With mBJ, we obtain for RbBe2BO3F2 [R32] a harmonic mean of the directional hole effective masses of 3.640 m₀.
Calculations on cubic perovskite CsPbBr₃ with GGA-PBE yield a harmonic mean of the directional hole effective masses of 0.179 m₀. In the lab, CsPbBr3 (Pnma) shows a hole mass of 0.26 m_e (angle-resolved photoelectron spectroscopy).
With PBE+D3(BJ), we obtain for Mo₄SSe₇ [Cm] ((100) in-plane biaxial strain of +2.4%) a harmonic mean of the directional hole effective masses of 0.763 m₀, a strain energy per atom of 14.70 meV per atom and a mean in-plane normal stress in the tension-positive convention of 5.007 GPa.
Calculations on W3MoS8 [Imm2] with optB88-vdW yield a harmonic mean of the directional hole effective masses of 0.713 m₀.